Simulation summary

Experiment gives undoped AlN (P63mc) a band gap of 5.9 eV. Calculations on Al-site Si in aluminum nitride (AlN) (sublattice concentration 1/24) with DFT (PBE) yield a computed largest energy gap near the Fermi level of 3.992 eV and a computed energy of the lowest unoccupied state relative to the highest occupied state of 0.000 eV.

With r2SCAN+D3(BJ), we obtain for Bi2TeSe (P3m1) a computed largest energy gap near the Fermi level of 0.252 eV and a computed energy of the lowest unoccupied state relative to the highest occupied state of 0.252 eV.

In the lab, bulk Ga1 In1 S3 (P61) shows a band gap of 2.73 eV (imaging spectroscopic ellipsometry). With HSE06@PBE, we obtain for the rhombohedral Ga1 In1 S3(11-20) surface (R3c) (6.4-Å-thick slab) a computed minimum direct band gap of 2.040 eV.

Measurements on WS2 (R3m) find an ionisation energy of 5.74 eV (film, 1 layer). With HSE06@PBE, we obtain for an atomically thin sheet of rhombohedral tungsten disulfide (N = 2 layers) (remark: doubtful) a VBM depth below vacuum of 5.4 eV.

Measurements on bulk GaN (phase not stated) find a band gap of 3.5 eV (300 K, direct, approximate). With DFT (PBEsol), we obtain for the (11-20) facet of rhombohedral gallium nitride (GaN) (R-3m) (9.4-Å-thick slab) a computed E_gap of 0.5 eV.

Calculations on the (11-20) surface of wurtzite CdS (P63mc) (6.2 Å film) with PET-OMat-S+D3(BJ) (machine-learned potential) yield a surface energy σ of 0.5 J m⁻².

With DFT (PBE), we obtain for Sn-site Al in a sheet of Bi1 Sb1 Sn1 Te4 (sublattice concentration 1/4) a work function Φ of 4.4 eV.

Experimentally, unstrained LaAl2Ge2 (P-3m1) has a = 4.297, c = 7.013 Å (diffraction). Calculations on LaAl2Ge2 (P-3m1) (under -1.5% of biaxial strain in the (0001) plane) with DFT (PBEsol) yield a lattice parameter a of 4.210 Å and a length of lattice vector c of 7.044 Å.

With DFT (PBE), we obtain for monoclinic Si4 Ta1 Ti1 (P21/m) a density of electronic states g(E) within roughly 0.4 eV on either side of the Fermi level of 0.417 states/eV per atom.

With DFT (PBEsol), we obtain for a neutral missing P atom (site 1 of 2) in hexagonal boron phosphide (BP) (P-6m2) (supercell of 36 atoms) a total magnetic moment per cell of 1 Bohr magnetons and a maximum local spin moment of 0.284 Bohr magnetons.

Calculations on an atomically thin sheet of triclinic Br2 Nb1 Se2 (P-1) (N = 2 layers) with PBE+D3(BJ) yield an electron effective mass of 1.82 m_e.

Measurements on MgTe (F-43m) find a band gap of 3.5 eV (quoted in the Experimental column of Table 1). Calculations on cubic magnesium telluride (MgTe) (F-43m) with DFT (PBE) yield a computed largest energy gap near the Fermi level of 2.322 eV and a computed energy of the lowest unoccupied state relative to the highest occupied state of 2.322 eV.